DFT results

1. trirutile iron tellurate: r²SCAN+U average volume per atom 10.8 Å3/atom [experimental value: volume = 10.71 Å³/atom (diffraction)]
2. aluminum phosphate [I-4, No. 82]: r²SCAN magnetic moment 0.00 μB per atom
3. MnFe2Se3 [I-4m2]: r²SCAN magnetic moment 0.00 μB per atom
4. MnAs [P3m1]: r²SCAN density 5.75 g/cm3, E_coh 3.40 eV atom⁻¹, density of states at the Fermi energy 0.342 per eV per atom [experimental value: MnAs (phase not stated): density = 6.18 g/cm³ (hexagonal)]